Simulation summary

Crystal, Space group, System, lab value, Functional, Remark, Result
monoclinic Mo2NiO7Rb, "P2/c, No. 13", -, -, PBE+U, -, max. atomic spin moment ms 1.780 μB
orthorhombic Fe2NiPt, "Cmmm, No. 65", +1.5% isotropic strain within the (010) plane, -, MACE-MPA-0 (machine-learned potential), -, strain energy per atom 3.748 meV/atom; mean biaxial stress (tension positive) 3.080 GPa
trigonal HfSSe, "P3m1, No. 156", -, -, r2SCAN+D3(BJ)-ATM, without LO-TO splitting, maximum zone-center phonon frequency (no LO-TO splitting) 306 cm⁻¹
fcc Cu, -, -, volume = 11.81 Å³/atom (diffraction), PBE, -, atomic volume 11.9 Å³/atom
tetragonal BiO4V, "P-4m2, No. 115", -, "BiO4V (pucherite, Pbcn): density = 6.69 g/cm³", PBE, -, calculated density 7.247 g/cm³; mean NN distance 2.043 Å; cell parameter a 3.469 Å; c-axis lattice parameter 6.168 Å; V-site bond length averaged over the 4 nearest neighbours 1.878 Å
TlGaBi2, P4/mmm, +1.6% uniaxial strain along [100], -, PBE, -, atomic volume 29.6 Å³/atom
HfSi3O8, C2, -0.8% uniaxial strain along [001], -, WC, -, average electron effective mass 0.68 m0
rhombohedral CuInO2, "R3m, No. 160", -, CuInO2 (R-3m): volume = 13.60 Å³/atom (diffraction), SevenNet-0 (machine-learned potential), -, atomic volume 14.2 Å³/atom
cubic AgCd2In, "F-43m, No. 216", -, -, vdW-DF-cx, -, atomic volume 20.9 Å³/atom
orthorhombic BaMgO7Te2, "Ama2, No. 40", -, -, LAK, -, calculated band gap 2.97 eV
orthorhombic Fe2Ni3Pd2Ru, "Pmm2, No. 25", -0.75% isotropic strain within the (010) plane, -, PBE, -, calculated band gap 0.00 eV
ScPb2NbO6, Amm2, "-4.5% biaxial strain in the (100) plane, other dimensions held", -, PBE, doubtful, directional harmonic mean hole mass ⟨1/mh*⟩⁻¹ 0.552 m0